According to r2SCAN+SOC, Y2IrAuC (#123) has an average volume per atom of 19.2 Å³ per atom. At the PBEsol level, Ca3Y (Pm-3m) shows a lowest optical phonon frequency at Γ (imaginary shown as negative) of 115.2 1/cm, a λ of 0.773 and a mean free path of electrons at 300 K of 2.639 nm. At the rev-vdW-DF2 level, Ba3SrNb2O9 (#164) (+1% uniaxial strain along [11-20]) shows a calculated electronic band gap of 2.98 eV. According to r²SCAN, Mg3ZnO4 (P-6m2) has a calculated min. direct gap of 3.316 eV. At the HSE06 level, WO3 (#113) (-0.75% biaxial strain in the (100) plane) shows a lowest optical phonon frequency at Γ (imaginary shown as negative) of 41.95 1/cm. At the B3LYP+SOC level, Cd4SSeTe2 (#160) shows a calculated min. direct gap of 0.823 eV. According to r²SCAN, La2AgAuIn2Ga4 (#5) (+0.8% biaxial strain in the (001) plane) has a density of electronic states g(E) within roughly 0.2 eV on either side of the Fermi level of 0.284 states/eV per atom, a strain energy per atom of 1.435 meV/atom and a direction-averaged in-plane stress σip (positive for tension) of 1.139 GPa. At the OFR2 level, Zr3N2 (#166) (+2.4% uniaxial strain along [1-100], other dimensions held) shows a density of electronic states g(E) within roughly 0.2 eV on either side of the Fermi level of 0.485 states/eV per atom. According to TASK, ordered Sr0.5Ca0.5O (#141) (-3% uniaxial strain along [110]) has a calculated min. direct gap of 4.949 eV. At the PBE0 level, ordered In0.75Al0.25N (#215) (-1% biaxial strain in the (001) plane) shows a calculated min. direct gap of 2.222 eV. At the LDA level, InN (+3% shear strain between [1-100] and [0001]) (remark: without LO-TO splitting) shows a highest-frequency Γ mode without LO–TO splitting of 579 1/cm. When InN (F-43m) is measured, the highest zone-centre phonon is 457 cm⁻¹ (film, Raman scattering). At the PET-OMAD-S (machine-learned potential) level, ordered HgSe0.8Te0.2 (#160) (remark: without LO-TO splitting) shows a highest-frequency Γ mode without LO–TO splitting of 174 1/cm. At the LDA level, Al3AsSb2 (#156) (at 0.5 GPa) shows a calculated electronic band gap of 0.40 eV. At the SevenNet-0 (machine-learned potential) level, SrAu3Zn2 (#191) shows a lowest optical phonon frequency at Γ (imaginary shown as negative) of 26.77 1/cm. According to r²SCAN, TiCu2Ga (#123) has an average volume per atom of 13.7 Å³ per atom. At the rMS-RPBEl level, SrLiBi (P-6m2) (remark: doubtful: it includes the strain energy of another functional's geometry) shows a ΔHf of -0.74 eV/atom. At the PBEsol level, CoFe2Cu2 (#10) shows a mean Cu–neighbor distance (12 nearest neighbors) of 2.510 Å and a mean Fe–neighbor distance (12 nearest neighbors) of 2.508 Å. At the MACE-MPA-0+D3(BJ) (machine-learned potential) level, CsLiSeO4 (F-43m) shows a bulk modulus B0 of 31 GPa. At the r2SCAN+D3(BJ) level, fluorite-type SrCl2 (-2.4% uniaxial strain along [110], other dimensions held) shows a strain energy per atom of 3.078 meV/atom and a σ_uniaxial (tensile > 0) of -1.491 GPa. According to PBEsol, MnAl (#63) (remark: without LO-TO splitting) has a highest-frequency Γ mode without LO–TO splitting of 436 1/cm. At the PBEsol+D3(BJ) level, SrGe3Si (I4mm) shows a density of electronic states g(E) within roughly 0.2 eV on either side of the Fermi level of 0.386 states/eV per atom. According to PBEsol, ordered Hg0.5Zn0.5Se (#115) has an average volume per atom of 25.5 Å³ per atom. At the r²SCAN level, Ni2InSn (#123) shows a density of electronic states g(E) within roughly 0.4 eV on either side of the Fermi level of 0.341 states/eV per atom. At the r²SCAN level, KAuSe2O8 (P-1) (remark: doubtful) shows a conduction-band effective mass of 5.37 mₑ. At the r²SCAN level, CuHg2GaTe3S (#8) shows a lowest optical phonon frequency at Γ (imaginary shown as negative) of 31.95 1/cm. At the r²SCAN level, Rb3Sc3TeSe5 (#8) shows an ε(0) of 13.9. At the r²SCAN level, Ba2BiSbO6 (R-3) shows a ΔHf of -2.24 eV/atom. According to r²SCAN, TmBi2S4Br (P4/mmm) has a net magnetization of 0.22 μB per atom. According to r²SCAN, Y2HfTi3Ir4 (C222) (remark: without LO-TO splitting) has a highest-frequency Γ mode without LO–TO splitting of 321 1/cm. At the PBEsol+DMFT level, ordered Ti1.5Zr1.5Au (#155) shows a max. long-lived d moment (PM state) of 0.203 μB and a highest instantaneous on-site magnetic moment of the d electrons of 1.657 μB. At the r²SCAN level, Cu4Ge2SeSTe4 (Cm) shows a density of electronic states g(E) within roughly 0.4 eV on either side of the Fermi level of 0.285 states/eV per atom, a maximum phonon frequency at Γ (simulation cell) of 272.5 1/cm and an E_mix (ref. Cu2GeSeTe2 and Cu2GeSTe2, both Imm2) of 1.318 meV/atom. At the r²SCAN level, Mg2ZnAs2 (P3m1) (-2.25% biaxial strain in the (0001) plane) shows an out-of-plane strain ε⊥ for the (0001) orientation of 1.350 %.